Computed values

| Compound | Space group | System | Theory | Computed bandgap energy [eV] | experimental value |
|---|---|---|---|---|---|
| ordered Mg0.5Cd0.5Sn0.5Ge0.5O3 | #146 | -2% uniaxial strain along [1-100] | RPBE | 1.72 | - |
| Na2In2GeS6 | #9 | +1.5% uniaxial strain along [100] | HSE06@PBE | 3.21 | unstrained Na2In2GeS6 (Cc): band gap 3.17 eV (powder, 298 K, UV-vis diffuse reflectance) |
| HfSn3O8 | P-4m2 | - | DFT (r2SCAN) | 1.91 | - |
| WZr2TaSi4 | #47 | - | DFT-PBE | 0.00 | - |
| Rb2InCuCl6 | #225 | - | DFT-PBEsol | 0.00 | - |
| ordered PbZr0.5Ti0.5O3 | #38 | - | DFT-PBE | 2.31 | - |
| FePdB | Ima2 | - | DFT (LDA) | 0.00 | - |
| ordered Ga0.75Al0.25P0.75Sb0.25 | #25 | - | DFT-PBEsol | 0.68 | - |
| Zr2TiMoSe8 | #10 | -4.5% uniaxial strain along [010] | DFT (LDA) | 0.00 | - |
| SnPtS4 | #12 | - | PBE0@PBE | 1.84 | - |
| wurtzite AlAs | P63mc | +1.5% biaxial strain in the (0001) plane | DFT-PBE | 1.41 | unstrained AlAs (F-43m): band gap 2.17 eV (300 K, indirect) |
| HfPdNi2Ge2 | #99 | +3.6% shear strain between [100] and [001] | DFT-PBEsol | 0.00 | - |
| ZnCdCuO3 | #99 | - | HSE03 | 0.00 | - |
| ordered Ga0.5Al0.5As | #156 | +3.6% biaxial strain in the (0001) plane | DFT (r2SCAN) | 0.80 | - |
| SnHfS2Se2 | - | ultrathin sheet | PW91 | 0.00 | - |
| CdZn2S3 | #44 | +1% biaxial strain in the (100) plane | DFT-PBEsol | 1.35 | - |